Within DFT-PBEsol, the (010) surface plane of orthorhombic O2Ti (#62) (3.7 Å thick film) is found to have an EA of 4.18 eV. As measured, O2Ti (rutile, P42/mnm) has an electron affinity of 4 eV (single crystal, derived from Au barrier height, assuming effective mass 9 m0, Au Schottky barrier). Within DFT (LDA), the (11-20) surface plane of trigonal AlInN2 (#156) (10.0 Å thick film) is found to have an ionization potential of 5.51 eV. Within DFT-r2SCAN, the (11-20) surface plane of hexagonal NbS (#187) (9.8 Å thick film) is found to have a density of states within about 0.2 eV of the Fermi energy of 0.710 states/eV per atom. Within DFT-PBE, the (100) surface plane of monoclinic Au9HgSn2 (#5) (13.2 Å thick film) is found to have a density of states within about 0.2 eV of the Fermi energy of 0.301 states/eV per atom. Cl substituting for Se in MgSc2Se4 (I41/amd) (1 in 16) was studied in PBE0, where its calculated gap between the highest occupied and lowest unoccupied levels equals 0.000 eV. Within DFT-PBEsol, a neutral Cr vacancy (V_Cr) in monoclinic CrLiS2 (#12) (periodic cell with 32 atoms) (remark: doubtful: the moment doesn't fit the electron count, so bands are partly filled on this k-mesh) is found to have a calculated largest gap near E_F of 0.418 eV and a calculated gap between the highest occupied and lowest unoccupied levels of 0.000 eV. Within PBE0@PBE, the (110) surface plane of cubic ClCsO4 (#216) (11.4 Å thick film) (remark: doubtful: the cells may differ in a second way, such as a distortion that only some of them made, so their differences needn't come from the stated change) is found to have a calculated direct band gap of 7.548 eV. Within PBE+D3(BJ), Sc replacing W (Sc_W) in hexagonal MoO4W (#187) (on 1 of 4 sublattice sites) (remark: doubtful: the moment doesn't fit the electron count, so bands are partly filled on this k-mesh) is found to have a net magnetic moment of the simulation cell (spin only) of 0.552 μB and a largest single-site spin moment (m_max) of 0.092 μB. Within DFT-PBEsol, the (010) surface plane of monoclinic HfO4Ti (#7) (10.0 Å thick film) is found to have an EA of 4.45 eV. chalcopyrite LiInTe2 (I-42d) was studied in MACE-MPA-0+D3(BJ) (machine-learned potential), where its formation energy equals -0.58 eV atom⁻¹. Within HSE06@PBE, the (110) surface plane of orthorhombic S3SeSn2 (#44) (5.2 Å thick film) is found to have an ionization potential of 6.33 eV. The (001) surface of rutile SnO2 (P42/mnm) (8.0 Å film) was studied in PBE0@PBE, where its ionization potential equals 8.17 eV. Measurements on SnO2 (rutile, P42/mnm) find an ionisation energy of 8.5 eV. The (001) surface plane of orthorhombic Cr2Si6Ti (#21) (6.3 Å thick film) was studied in DFT-PBE (remark: doubtful), where its work function equals 4.36 eV. Within DFT-r2SCAN, tetragonal CaGe2Pd2 (#139) is found to have a density of states within about 0.2 eV of the Fermi energy of 0.506 states/eV per atom. Within PET-OMat-S (machine-learned potential), tetragonal PbS2Sn (#123) is found to have a formation energy of -0.48 eV atom⁻¹. Within PBE+D3(BJ), As substituting for S (site 2 of 5) in ZrSn2S5Se (P3m1) (20% As) is found to have a length of lattice vector a of 3.647 Å, a c of 17.97 Å, an average distance from the dopant site to its 3 nearest neighbors of 2.824 Å and a change in average atomic volume of 0.844 %. Within DFT-PBEsol, N replacing B (N_B) in tetragonal BNi2 (#140) (on 1 of 8 sublattice sites) is found to have an energy of substitution of 2.85 eV. The (100) surface of Co2ZrSi2 (I4/mmm) (7.4 Å film) was studied in optB86b-vdW, where its calculated E_g equals 0.00 eV. Within DFT-PBE, Ir substituting for Ru in RuO2 (P42/mnm) (1 in 8) is found to have a density of states within about 0.4 eV of the Fermi energy of 0.598 states/eV per atom. Within DFT-PBEsol, the (11-20) surface of HfSiC2 (R3m) (4.9 Å film) is found to have an average nearest-neighbor distance ⟨d_NN⟩ of 1.922 Å, a film thickness measured between the outermost atomic centers of 3.543 Å and a separation of the closest pair of atoms of 1.809 Å. Within WC, cubic Au5W3 (#229) is found to have a density of states within about 0.4 eV of the Fermi energy of 1.092 states/eV per atom. Neutral antisite Cd on the Mg sublattice (Cd_Mg) in tetragonal CdMg2O4Zn (#123) (periodic cell with 32 atoms) was studied in DFT-PBEsol, where its calculated gap between the highest occupied and lowest unoccupied levels equals 0.062 eV. The (110) surface plane of orthorhombic HfS4Sn (#74) (10.3 Å thick film) was studied in optB88-vdW (remark: doubtful: it includes the strain energy of another functional's geometry), where its surface formation energy equals 0.51 J/m². The (010) surface plane of monoclinic GeMo2Si5V (#8) (4.5 Å thick film) was studied in DFT-r2SCAN (remark: doubtful: it includes the strain energy of another functional's geometry), where its surface formation energy equals 2.02 J/m². The (010) surface of InGa3N4 (Cm) (6.5 Å film) was studied in HSE06@PBE, where its ionization potential equals 6.42 eV. Within HSE06@PBE, Cd3F2Br4 (I4/mmm) is found to have a calculated E_g of 2.99 eV. Within DFT-PBE, Lu2Si2O7 (C2/m) is found to have an average volume per atom of 12.7 Å3/atom. Experiment gives Lu2Si2O7 (C2/m) a volume of 12.51 Å³/atom (293 K, diffraction). trigonal Cd2Hg4S3Te3 (#156) was studied in DFT-PBEsol, where its length of lattice vector a equals 4.370 Å and its c equals 21.48 Å. A neutral As vacancy (V_As) in tetragonal AsIn4N2P (#121) (32-atom supercell, referenced to the pure elements) was studied in DFT (LDA) (remark: doubtful: it includes the strain energy of another functional's geometry), where its defect formation energy equals 1.60 eV. monoclinic O6Si2Sn (#5) was studied in DFT-PBEsol, where its average volume per atom equals 14.2 Å3/atom. Within DFT (LDA), an isolated sheet of rhombohedral As2PbSi (#160) (1 layer thick) (remark: doubtful) is found to have an EA of 3.94 eV. Within RPBE, the (001) surface plane of fcc Al (10.1 Å thick film) is found to have a surface formation energy of 0.89 J/m². In the lab, Al (fcc, Fm-3m) shows a mean surface energy of 1.085 J/m² (polycrystal).